First-principles data

Calculations on BaUO4 (barium uranate) (R-3m) with DFT-r2SCAN yield an enthalpy of formation of -3.37 eV per atom. As measured, BaUO4 (Pbcm) has a formation enthalpy of -1988 kJ/mol.